Computed values

Within DFT-PBEsol, Zr2NiZnGe2 (zirconium nickel zinc germanide) in Immm ((010) plane strained biaxially by -0.8%) is found to have an average volume per atom of 16 Å³ per atom.
4H-SiC in P63mc ((0001) plane strained biaxially by -1.2%) was studied in GFN1-xTB (tight binding), where its average volume per atom equals 11 Å³ per atom. Experimentally, unstrained SiC (R3m) has a volume of 10.33 Å³/atom (diffraction).
Within PET-MAD-S 1.6 (machine-learned potential), CdZn2Te3 (cadmium zinc telluride) in P3m1 (-2% [1-100] uniaxial strain) is found to have an average volume per atom of 30 Å³ per atom.
Within CHGNet 0.3.0 (machine-learned potential), In6WO12 (indium tungsten oxide) in R-3 (+2% [11-20] uniaxial strain) is found to have an average volume per atom of 13 Å³ per atom. Experimentally, unstrained In6WO12 (R-3) has a volume of 12.19 Å³/atom (diffraction).
LiCuPbN2 (lithium copper lead nitride) in P-4m2 (P = 4 GPa) was studied in SevenNet-l3i5 (machine-learned potential), where its average volume per atom equals 13 Å³ per atom.
Within PET-OMat-S (machine-learned potential), IrMoO4 (iridium molybdenum oxide) in Cmmm (P = 10 GPa) (remark: not the ground state) is found to have an average volume per atom of 11 Å³ per atom.
Within r2SCAN+rVV10, PbSnSSe in P-6m2 (P = 2 GPa) is found to have an average volume per atom of 32 Å³ per atom.
Within SevenNet-l3i5 (machine-learned potential), HfZrO4 (hafnium zirconium oxide) in I41/a is found to have an average volume per atom of 12 Å³ per atom.
ZnSiN2 in P3m1 (+2% uniaxial strain along [0001]) was studied in PET-MAD-S 1.6 (machine-learned potential), where its average volume per atom equals 11 Å³ per atom.
AuCu3-type YSn3 in Pm-3m (-2.4% uniaxial strain along [111]) was studied in CHGNet 0.3.0 (machine-learned potential), where its average volume per atom equals 26 Å³ per atom.
Within DFT-r2SCAN, BiNbO4 (bismuth niobium oxide) in Cmmm (P = 16 GPa) is found to have an average volume per atom of 13 Å³ per atom. In the lab, BiNbO4 (P-1) at ambient pressure shows a volume of 13.55 Å³/atom (diffraction).
CsK2V8O17 in Cm was studied in PBE+U, where its average volume per atom equals 13 Å³ per atom.
wurtzite GaSb in P63mc (-0.5% [11-20] uniaxial strain) was studied in DFT-r2SCAN (remark: doubtful: the cell may not be fully relaxed), where its average volume per atom equals 29 Å³ per atom.
half-Heusler MgAuSn in F-43m (P = 1.5 GPa) was studied in DFT-PBEsol, where its average volume per atom equals 22 Å³ per atom. Experiment gives MgAuSn (F-43m) at ambient pressure a volume of 21.95 Å³/atom (diffraction).
Within vdW-DF-cx, TaGe in P63/mmc (at 4 GPa, started as NiAs type) is found to have an average volume per atom of 16 Å³ per atom.
GaAlSeS in P3m1 (+1.2% biaxial strain in the (0001) plane) was studied in r2SCAN+D3(BJ), where its average volume per atom equals 24 Å³ per atom.